compound, space group, system, measured, theory, remark, highest zone-center phonon [cm-1]
SiGe, Pmma, +1.2% uniaxial strain along [001], "Si0.5Ge0.5 (diamond-type random alloy, Fd-3m): highest zone-centre phonon 490 cm⁻¹ (film, 300 K, Raman scattering)", GGA-PBE, without LO-TO splitting, 463
Pt8Ge3Si, P-6m2, -, -, MACE-MPA-0 (machine-learned potential), without LO-TO splitting, 289
TaVN2, Imm2, -, -, PET-OMAD-S (machine-learned potential), without LO-TO splitting, 695
Ge5Si, P3m1, -, -, GFN1-xTB (tight binding), without LO-TO splitting, 317
Ag2CO3 (silver carbonate), P2_1/m, +1.5% biaxial strain in the (100) plane, -, GGA-PBEsol, without LO-TO splitting, 1489
K2WO4, C2/m, +1.6% biaxial strain in the (001) plane, "unstrained K2WO4 (C2/m): highest zone-centre phonon 927 cm⁻¹ (powder, Raman spectroscopy)", r²SCAN, without LO-TO splitting, 938
Ta2O5, Cmmm, -, -, GGA-PBE, without LO-TO splitting, 837
BaTeSe, Fmmm, -, -, PET-OMat-S (machine-learned potential), without LO-TO splitting, 223
InScN2, R3m, -, -, GGA-PBEsol, without LO-TO splitting, 587
AlBP2, P3m1, on the lattice of GaBP2, -, GGA-PBEsol, without LO-TO splitting, 713
CaMgGe, F-43m, -, -, SevenNet-0 (machine-learned potential), without LO-TO splitting, 209
half-Heusler yttrium platinum bismuthide, -, -, -, r²SCAN, without LO-TO splitting, 162
K2PdC2, P-3m1, on the lattice of Rb2PdC2, "unstrained K2PdC2 (P-3m1): highest zone-centre phonon 1850 cm⁻¹ (powder, Raman)", GGA-PBEsol, without LO-TO splitting, 1824
RuPt2NiSi4, Pm, -, -, MACE-MPA-0 (machine-learned potential), without LO-TO splitting, 404
Hg4Te3Se, P-43m, -, -, PET-OMat-S+D3(BJ) (machine-learned potential), without LO-TO splitting, 148
ZrMoN2, P-3m1, -, -, PET-OMat-S (machine-learned potential), without LO-TO splitting, 529
LiGa, Fd-3m, on the lattice of LiAl, -, GGA-PBEsol, without LO-TO splitting, 334
TiWNi2Si4, P2/m, -, -, PET-OMat-S (machine-learned potential), without LO-TO splitting, 423
B2 LaZn, -, -, -, GGA-PBE, without LO-TO splitting, 113
ScInGa2N4, Pm, -, -, GGA-PBE, without LO-TO splitting, 628
K2MoCl3Br3, R3m, -, -, MACE-MPA-0 (machine-learned potential), without LO-TO splitting, 299
MgCu2-type ScAl2, -, -, -, GGA-PBEsol, without LO-TO splitting, 474
Pd2SeTe, P-6m2, -2% biaxial strain in the (0001) plane, -, PET-MAD-S 1.6 (machine-learned potential), without LO-TO splitting, 144
Mo6GaBi, Pm-3, -, -, PET-OMAD-S (machine-learned potential), without LO-TO splitting, 248
rutile-type iridium oxide, -, -1% uniaxial strain along [110], "unstrained IrO2 (rutile, P42/mnm): highest zone-centre phonon 752 cm⁻¹ (Raman scattering)", PET-OMat-S (machine-learned potential), without LO-TO splitting, 738
Cu2GaAlO4, P-3m1, -, -, SevenNet-l3i5 (machine-learned potential), without LO-TO splitting, 760
Ga3AlIn2N6, P31m, -, -, r²SCAN, without LO-TO splitting, 741
MnBC, P-6m2, -, -, MACE-MPA-0 (machine-learned potential), without LO-TO splitting, 937
Ba2PdH6, Cmce, -, -, PET-MAD-S 1.6 (machine-learned potential), without LO-TO splitting, 1788
Ge3Si, P-4m2, -, -, GFN1-xTB (tight binding), without LO-TO splitting, 319
LiC6, P6/mmm, -3% biaxial strain in the (0001) plane, unstrained LiC6 (P6/mmm): highest zone-centre phonon 1595 cm⁻¹ (Raman), GGA-PBEsol, without LO-TO splitting, 1638
half-Heusler yttrium palladium bismuthide, -, +2% uniaxial strain along [110], -, PET-MAD-S 1.6 (machine-learned potential), without LO-TO splitting, 156